Computed values

Formula & Symmetry & Case & Functional & Remark & Result & lab value \\
\hline
SnCo2Mn & #123 & - & DFT (r2SCAN) & - & density of states within about 0.4 eV of the Fermi level 0.734 states/eV per atom; spin polarisation near the Fermi level -11.74 %; largest spin moment on one atom 3.489 μB & SnCo2Mn (L2_1, Fm-3m): ordered moment = 3.6 μB (for Mn) \\
VBa2O4 & #139 & - & hybrid DFT (HSE06) & - & net moment 0.14 μB/atom & - \\
AlBAs2 & #115 & +1% equibiaxial strain in (001) & TM & - & energy relative to the unstrained cell 1.885 meV/atom; mean in-plane stress, positive in tension 1.681 GPa & - \\
SiP & #166 & -2% equibiaxial strain in (0001) & BLYP+D3 & - & calculated band gap 0.85 eV & unstrained SiP (Cmc21): band gap = 1.71 eV \\
LuSr2SbO6 & #12 & - & r2SCAN+D3(BJ)-ATM & - & mean electronic relative permittivity 3.765; long-wavelength refractive index (mean over directions) 1.940 & - \\
In2NiZr6 & #189 & - & OFR2 & - & density of states within about 0.4 eV of the Fermi level 1.138 states/eV per atom & - \\
palmierite-type Nb2Ba3O8 & #166 & - & DFT (PBEsol) & - & volume 17.0 Å³/atom & volume = 17.29 Å³/atom (diffraction) \\
GaCu3Ti2 & #123 & - & DFT (PBEsol) & doubtful & density of states within about 0.2 eV of the Fermi level 0.789 states/eV per atom & - \\
Ca2Rh3Al & R-3m & - & DFT (r2SCAN) & - & resistivity from phonons at 300 K (in the basal plane) 29.75 μΩ cm; resistivity from phonons at 300 K (along c) 20.90 μΩ cm; electron-phonon coupling constant λ 0.360; electrons' mean free path at 300 K 7.426 nm & - \\
TiCaF6 & #225 & +2% uniaxial deformation along [110] & hybrid DFT (HSE06) & - & calculated band gap 7.04 eV & - \\
GaInAl2NSb3 & #38 & - & DFT (PBEsol) & - & volume 27.0 Å³/atom & - \\
ScInN2 & R-3m & +2.4% biaxial strain in the (0001) plane & DFT (r2SCAN) & - & lattice constant a 3.344 Å; lattice constant c 15.49 Å; density 6.236 g/cm³; mean distance to the nearest neighbour 2.306 Å; shortest distance from Sc to its first shell of neighbours 2.290 Å; longest distance from Sc to its first shell of neighbours 2.290 Å & - \\
Zr3SiC & #221 & - & SevenNet-l3i5 (machine-learned potential) & without LO-TO splitting & top optical phonon 353 cm-1 & - \\
Ti2MoZr6N3 & C2/m & -3% uniaxial strain along [010], other dimensions held & r2SCAN+rVV10 & - & density of states within about 0.4 eV of the Fermi level 0.667 states/eV per atom; energy relative to the unstrained cell 9.907 meV/atom; uniaxial stress, positive in tension -6.385 GPa & - \\
TiZnN2 & #122 & - & DFT-LDA & - & mean electron mass 0.69 m_e & - \\
NBrCl & #2 & +2.4% biaxial strain parallel to (100), zero out-of-plane strain & G0W0+BSE & - & binding energy of the lowest direct exciton 1.898 eV; energy of the lowest bright exciton 4.168 eV; refractive index at 589 nm with excitons 1.923 & - \\
CoCu2Ru2 & #71 & - & DFT (PBEsol) & - & density of states within about 0.2 eV of the Fermi level 1.173 states/eV per atom; spin polarisation near the Fermi level -11.65 %; shear modulus (Hill average) 95.76 GPa; Young's modulus (Hill average) 252.8 GPa; largest spin moment on one atom 0.739 μB; Poisson's ratio (Hill average) 0.320 & - \\
CuMo2Ti3 & #123 & - & EAM (force field) & - & shear modulus (Hill average) 67.28 GPa; Young's modulus (Hill average) 175.0 GPa; elastic constant C11 216.7 GPa; elastic constant C12 115.4 GPa; elastic constant C13 116.2 GPa; elastic constant C33 189.9 GPa & - \\
PbSnC3Si3 & #6 & - & DFT (r2SCAN) & - & density of states within about 0.4 eV of the Fermi level 0.305 states/eV per atom; shear modulus (Hill average) 34.83 GPa; Young's modulus (Hill average) 88.59 GPa; highest zone-centre vibration of the computed cell 859.2 cm⁻¹; Poisson's ratio (Hill average) 0.272; longitudinal speed of sound in a polycrystal 4.399 km/s & - \\
InGa3P3As & R3m & -1% biaxial strain in the (0001) plane & DFT (PBEsol) & - & lowest optical phonon at the zone centre (negative if imaginary) 40.98 cm⁻¹ & - \\
Zn2HgCdTe4 & #111 & - & vdW-DF-cx & - & volume 32.1 Å³/atom & - \\
Pb2SiGe2C & #156 & - & hybrid DFT (HSE06) & - & transverse speed of sound in a polycrystal 2.197 km/s; elastic Debye temperature 254.1 K & - \\
L12 NiPt3 & - & sheared by +4.5% between the [110] and [001] axes & hybrid DFT (HSE06) & - & density of states within about 0.2 eV of the Fermi level 0.575 states/eV per atom; spin polarisation near the Fermi level 3.81 %; largest spin moment on one atom 1.497 μB; shear stress 4.745 GPa & - \\
CdHg2ZnS4 & Cm & - & GW (G0W0 from HSE06) & - & calculated smallest direct gap 1.502 eV & - \\
AlGa2P2As & #44 & - & SevenNet-0 (machine-learned potential) & - & energy of formation -0.47 eV/atom & - \\
VCdInBr6 & #149 & - & SevenNet-l3i5 (machine-learned potential) & - & bulk modulus 16 GPa & - \\
SnCdPb2S4 & #25 & - & DFT (PBEsol) & - & volume 23.7 Å³/atom & - \\
CaF2-type NiSi2 & - & +2.25% equibiaxial strain in (110) & HISS & - & calculated band gap 0.00 eV & - \\
MoNbN & #129 & +2% biaxial strain parallel to (001), zero out-of-plane strain & MACE-MPA-0 (machine-learned potential) & - & lowest optical phonon at the zone centre (negative if imaginary) 84.40 cm⁻¹ & - \\
NaTe & #12 & - & GLLB-SC & - & calculated band gap 1.31 eV & - \\
Ir2TaMg & #139 & - & PET-OMat-S (machine-learned potential) & - & shear modulus (Hill average) 106.0 GPa; Young's modulus (Hill average) 273.7 GPa; elastic constant C11 326.6 GPa; elastic constant C12 167.8 GPa; elastic constant C13 155.8 GPa; elastic constant C33 357.7 GPa & - \\
OsP4 & C2221 & on the lattice of FeP4 & DFT (PBEsol) & without LO-TO splitting & top optical phonon 629 cm-1 & - \\